MoSeTe in P-6m2 by GW (G0W0@PBE) (remark: doubtful) → computed band gap 0.8 eV
Zr4Al2CO in P-31m by MACE-MPA-0 (machine-learned potential) → energy of formation -1.1 eV/atom
CrRbO2 in R-3m, at 10 GPa by DFT (PBEsol) → net moment 0.7 μB/atom
ordered MgHf0.5Zr0.5O3 in P4/mmm by HSE06@PBE → computed smallest direct gap 2.594 eV
magnesium telluride (MgTe) in F-43m by PET-OMAD-S (machine-learned potential) → longitudinal speed of sound in a polycrystal 3.719 km/s, transverse speed of sound in a polycrystal 1.542 km/s, elastic Debye temperature 161.3 K
orthorhombic holmium nickel oxide by PBE+U → lattice constant a 5.604 Å, lattice constant b 7.459 Å, lattice constant c 5.195 Å; vs expt.: a = 5.51, b = 7.425, c = 5.181 Å (diffraction, on the paper's own axes)
YScBN3 in Imm2 by DFT (PBEsol) → mean electron mass 0.44 m_e
PbZrO3 in Amm2, +1% biaxial strain in the (001) plane by DFT (PBE) → longest distance from Pb to its first shell of neighbours 2.692 Å, strain normal to the (001) plane -0.907 %
CoRuAl2 in P4/mmm, under uniaxial strain of +3% in the [001] direction by DFT (PBEsol) → volume 12 Å³/atom
face-centered cubic molybdenum by WC (remark: doubtful: it includes the strain energy of another functional's geometry) → energy relative to the bcc structure 432.8 meV/atom
wurtzite LiBr in P63mc, -4.5% uniaxial strain along [1-100], other dimensions held by B3PW91 → computed smallest direct gap 6.712 eV; vs expt.: unstrained LiBr (Fm-3m): band gap 7.6 eV
nickel hexathiohypodiphosphate (NiPS3) in C2/m, shear strain of +1.8% between the [010] and [001] directions by rev-vdW-DF2 → mean distance to the nearest neighbour 2.123 Å, shortest distance from S to its first shell of neighbours 2.049 Å, longest distance from S to its first shell of neighbours 2.053 Å
InGaAs2 in P3m1 by DFT (PBEsol) → shear modulus (Hill average) 31.16 GPa, Young's modulus (Hill average) 79.75 GPa, elastic constant C11 103.0 GPa, elastic constant C12 41.92 GPa, elastic constant C13 31.20 GPa, elastic constant C33 129.5 GPa
ordered SnS1.75Se0.25 in P3m1 by r2SCAN+D3(BJ) → lattice constant a 3.680 Å, lattice constant c 23.92 Å, density 4.607 g/cm³, mean distance to the nearest neighbour 2.583 Å
Sn2Ge5Si5 in P3m1, under uniaxial strain of +1% in the [11-20] direction by MACE-MPA-0 (machine-learned potential) → volume 24 Å³/atom
ordered Zr0.75Ti0.25Se2 in I-42m by DFT (PBE) → computed band gap 0.2 eV
NaTi2CAs in P4mm, under uniaxial strain of -1.2% in the [100] direction by RPBE → volume 20 Å³/atom
cubic hafnium(IV) oxide, at a pressure of 4 GPa by hybrid DFT (HSE06) → computed band gap 5.5 eV; vs expt.: HfO2 (phase not stated): band gap 6.0 eV (gate oxide)
HfZr2O6 in C2, +2.4% uniaxial strain along [100] by DFT (PBE) → mean electron mass 0.64 m_e
RhCd2 in P4/mmm, (001) biaxial strain, ε = +1.6% by DFT (PBEsol) → volume 21 Å³/atom
Li2SiO3 in Cmc21 by DFT (LDA) → lattice constant a 9.254 Å, lattice constant b 5.292 Å, lattice constant c 4.612 Å, density 2.646 g/cm³, mean distance to the nearest neighbour 1.708 Å, shortest distance from Li to its first shell of neighbours 1.889 Å; vs expt.: a = 9.36, b = 5.395, c = 4.675 Å (diffraction, on the paper's own axes), density 2.478 g/cm³ (orthorhombic)
ordered In0.5Ga0.5Se in R3m by PBE+D3(BJ) → mean electron mass 0.07 m_e
Hf2VN3 in I4/mmm by DFT (r2SCAN) (remark: doubtful) → density of states within about 0.2 eV of the Fermi level 0.313 states/eV per atom
PbMg3S4 in R3m, at a pressure of 4 GPa by MACE-MPA-0 (machine-learned potential) → volume 24 Å³/atom